When Cu1 Hf3 [P4/mmm, #123] is calculated with HSEsol, the DOS near EF (about ±0.4 eV) is 0.678 states/eV per atom.
When a neutral Cu interstitial in Cs2KTiF6 [Fm-3m] (30-atom cell) is calculated with SOGGA11, the DOS near EF (about ±0.4 eV) is 0.358 states/eV per atom, the spin polarization P close to the Fermi level is 80.99 %, the M_tot per cell is 2.001 μB and the highest spin moment of any atom is 0.751 μB.
When a neutral Sc interstitial in Y5Sc3 [P4mm] (32-atom cell) is calculated with AM05, the DOS near EF (about ±0.4 eV) is 1.708 states/eV per atom.
We ran DFT-HSE06 on Cd substituting for Mg in MgZr2N3 [Pnma] (1 in 8) and found that its DOS near EF (about ±0.4 eV) is 0.138 states/eV per atom.
When Zr4N3 [Cmmm] is calculated with optB88-vdW, the DOS near EF (about ±0.4 eV) is 0.411 states/eV per atom.
When a neutral titanium-site vacancy (VTi) (site 2 of 2) in Au1 C2 Ga1 Ti4 [P-6m2, #187] (cell size N_atoms = 32) is calculated with r²SCAN+SOC (remark: doubtful: the average over energy may be far from the value at the Fermi level itself, and can even change the other way), the DOS near EF (about ±0.4 eV) is 0.545 states/eV per atom.
When ZrNi2Ge3 [I4/mmm] is calculated with rev-vdW-DF2, the DOS near EF (about ±0.4 eV) is 0.419 states/eV per atom.
We ran HSEsol on Ga2 Ge1 Pd8 [Immm, #71] and found that its DOS near EF (about ±0.4 eV) is 0.291 states/eV per atom.
When a nickel dopant on an aluminum site (NiAl) in Al1 Ba1 Pd1 Sr1 [R3m, #160] (1-in-7 replacement) is calculated with DFT-r2SCAN, the DOS near EF (about ±0.4 eV) is 0.843 states/eV per atom.
We ran DFT-r2SCAN on a neutral rhodium-site vacancy (VRh) in Cu2 Rh1 Zn5 [C2/m, #12] (cell size N_atoms = 32) and found that its DOS near EF (about ±0.4 eV) is 0.269 states/eV per atom.
When a gallium dopant on a germanium site (GaGe) in Ge1 Pd7 [Fm-3m, #225] (1-in-4 replacement) is calculated with DFT-PBEsol, the DOS near EF (about ±0.4 eV) is 1.125 states/eV per atom.
When Sr2Co2O5 [Cm] is calculated with DFT-r2SCAN, the DOS near EF (about ±0.4 eV) is 0.290 states/eV per atom, the spin polarization P close to the Fermi level is -16.54 % and the highest spin moment of any atom is 2.788 μB. In the lab, SrCoO2.5 (Ima2) shows an ordered moment of 3.12 μB (for Co, give or take 0.13, the larger of two, on the octahedral site, at 10 K, by neutron diffraction, on a powder).
We ran v2-sregTM on Nb3Ir [Pm-3n] and found that its DOS near EF (about ±0.4 eV) is 0.746 states/eV per atom.
When a neutral S vacancy (site 2 of 2) in SnSTe [R3m] (24-atom cell) is calculated with DFT-r2SCAN, the DOS near EF (about ±0.4 eV) is 0.246 states/eV per atom.
When a neutral zinc-site vacancy (VZn) (site 2 of 3) in Ca6 Sn1 Zn5 [Immm, #71] (cell size N_atoms = 24) is calculated with DFT (LDA), the DOS near EF (about ±0.4 eV) is 0.590 states/eV per atom.
When a neutral ruthenium-site vacancy (VRu) in C2 La1 Mn1 Ru1 [I-4m2, #119] (cell size N_atoms = 25) is calculated with N12, the DOS near EF (about ±0.4 eV) is 0.718 states/eV per atom, the spin polarization P close to the Fermi level is -22.59 %, the M_tot per cell is 6.192 μB and the highest spin moment of any atom is 1.426 μB.
We ran DFT-r2SCAN on a ruthenium dopant on a cobalt site (RuCo) in L21 MnCo2Al (1-in-16 replacement) (remark: doubtful) and found that its DOS near EF (about ±0.4 eV) is 0.749 states/eV per atom, its spin polarization P close to the Fermi level is 22.17 %, its M_tot per cell is 32.39 μB and its highest spin moment of any atom is 2.957 μB.
When a neutral Se vacancy in a sheet of HfVS2Se2 (36-atom cell) is calculated with DFT-HSE06, the DOS near EF (about ±0.4 eV) is 0.016 states/eV per atom, the M_tot per cell is 8 μB and the highest spin moment of any atom is 1.523 μB.
When S2 Se6 Ta1 W3 [Pm, #6] is calculated with GFN1-xTB (tight binding), the DOS near EF (about ±0.4 eV) is 0.343 states/eV per atom.
When a neutral O interstitial in CuCr2O4 [Fd-3m] (28-atom cell) is calculated with WC, the DOS near EF (about ±0.4 eV) is 0.489 states/eV per atom, the spin polarization P close to the Fermi level is 98.00 %, the M_tot per cell is 20 μB and the highest spin moment of any atom is 2.641 μB.
When neutral antisite silver on the magnesium sublattice (AgMg) in Ag3 Ca4 Mg1 [P4/mmm, #123] (cell size N_atoms = 32) is calculated with DFT (LDA), the DOS near EF (about ±0.4 eV) is 0.724 states/eV per atom.
When Bi substituting for Se (next to 2 Ta and 1 W) in TaWS3Se [P1] (1 in 4) is calculated with SOGGA, the DOS near EF (about ±0.4 eV) is 0.387 states/eV per atom.
We ran DFT-PBEsol on a manganese dopant on a platinum site (MnPt) in L10 CoPt [P4/mmm, #123] (dopant: Mn, 6.25%) and found that its DOS near EF (about ±0.4 eV) is 1.226 states/eV per atom, its spin polarization P close to the Fermi level is -47.06 %, its M_tot per cell is 38.13 μB and its highest spin moment of any atom is 3.184 μB.
We ran vdW-DF on Ge2 Si1 Ta1 [P-4m2, #115] and found that its DOS near EF (about ±0.4 eV) is 0.759 states/eV per atom.